Calculated properties

- FeVF$_6$ (Fm$\bar{3}$m): GGA-PBEsol (remark: not the ground state) formation energy from the elements -2.49 eV/atom
- SrPb$_4$Se$_2$S$_3$ (Immm): r²SCAN atomic volume 28.1 A^3/atom
- Mg2Al2Te4Se (P-3m1), +1% uniaxial strain along [1-100]: r²SCAN+D3(BJ) wavenumber of the lowest-lying optical phonon at the Brillouin zone centre (negative if imaginary) 28.46 cm⁻¹
- hexagonal La2O3 (P-3m1), +1.2% shear strain between [0001] and [11-20]: GGA-PBEsol wavenumber of the lowest-lying optical phonon at the Brillouin zone centre (negative if imaginary) 103.9 cm⁻¹, average lattice thermal conductivity at 300 K 3.734 W/m-K, phonon thermal conductivity κ$_{ph}$ in the plane normal to c at 300 K 3.842 W/m-K, lattice contribution to the c-axis thermal conductivity at 300 K 3.516 W/m-K, isotropic average of the lattice thermal conductivity tensor at 300 K in the absence of isotopic disorder 3.735 W/m-K
- BiSeI (C2/m), on the lattice of BiSI: r²SCAN+D3(BJ) mean nearest-neighbour distance 2.904 Å, mean distance between the selenium site and the 3 closest atoms 2.791 Å
- BaCuF$_4$ (P4/mbm): PBE0 shear modulus (VRH average) 23.15 GPa, Young's modulus E in the Hill approximation 61.25 GPa, largest local magnetic moment (spin contribution) 0.821 μ_B, Voigt-Reuss-Hill Poisson ratio ν$_{VRH}$ 0.323, longitudinal wave speed c$_L$ in a polycrystal 4.369 km/s, speed of sound (shear waves, polycrystal) 2.233 km/s
- NaLiS (F-43m): GGA-PBEsol shear modulus (VRH average) 13.37 GPa, Young's modulus E in the Hill approximation 35.50 GPa, stiffness matrix element C11 65.81 GPa, stiffness matrix element C12 18.64 GPa, stiffness matrix element C44 8.97 GPa
- ZnPbSb2 (I-42d, tetragonal): GGA-PBEsol atomic volume 32.4 A^3/atom
- GaBNAs (P$\bar{6}$m2), biaxial ε$_∥$ = -1%, (0001) plane: rev-vdW-DF2 strain energy 5.298 meV per atom, average of the two in-plane principal stresses (tension taken as positive) -5.278 GPa
- ordered AlP$_{0.25}$As$_{0.75}$ (I$\bar{4}$2m): GGA-PBEsol computed smallest valence-to-conduction band gap at the same k-point 1.342 eV
- Bi4Te3S3 (Pmn21): rVV10 formation energy from the elements -0.28 eV/atom
- WTiZrSnS$_8$ (P$\bar{1}$): SG4 atomic volume 21.0 A^3/atom
- KAgO$_2$ (C2/c), (001)-plane biaxial strain: +1.5%, cell clamped out of plane: r²SCAN+D4 ε$_s$ 6.2
- LiNO3 (R32): DFT-LDA atomic volume 9.4 A^3/atom
- ordered CaAuSb$_{0.75}$As$_{0.25}$ (Imm2): HSE atomic volume 24.9 A^3/atom
- Zr$_2$NbSb (Ama2): r²SCAN crystallographic density D$_x$ 7.928 g cm⁻³, mean nearest-neighbour distance 2.812 Å, a-axis lattice constant 5.493 Å, cell length b 7.878 Å, lattice constant c 7.688 Å, mean distance between the zirconium site and the 14 closest atoms 3.201 Å
- K$_2$ZnGeO$_4$ (I$\bar{4}$), lattice parameters set to K$_2$CdGeO$_4$ values: r²SCAN+D3(BJ) (remark: without LO-TO splitting) highest optical phonon frequency at Γ 747 cm⁻¹; vs experiment: unstrained K2ZnGeO4 (Pca21): highest zone-centre phonon = 801.5 cm⁻¹ (powder, Raman)
- KN3 (R-3m): r²SCAN atomic volume 20.3 A^3/atom; vs experiment: KN3 (I4/mcm): volume = 16.62 Å³/atom (diffraction)
- ordered AlP$_{0.75}$Sb$_{0.25}$ (P3m1): MACE-MPA-0 (machine-learned potential) atomic volume 22.7 A^3/atom
- GaAl$_2$PAs$_2$ (P3m1): r²SCAN computed smallest valence-to-conduction band gap at the same k-point 1.869 eV
- ordered Zn$_{0.75}$Cd$_{0.25}$Te (Amm2): bond-order (force field) energy relative to the composition-weighted average of ZnTe and CdTe in their P42/mnm forms 12.41 meV per atom
- B$_8$P$_5$Sb$_3$ (Pm): PET-OMAD-S (machine-learned potential) (remark: without LO-TO splitting) highest optical phonon frequency at Γ 789 cm⁻¹
- MgSc$_2$Pd$_3$ (P4/mmm): mBEEF (remark: doubtful) DOS within ~0.2 eV of E$_F$ 0.454 states/eV per atom
- lithium hafnium chloride (Li$_2$HfCl$_6$) (R$\bar{3}$), -2% [11$\bar{2}$0] uniaxial strain: r²SCAN+D3(BJ) strain energy 1.369 meV per atom, tension-positive uniaxial stress -1.005 GPa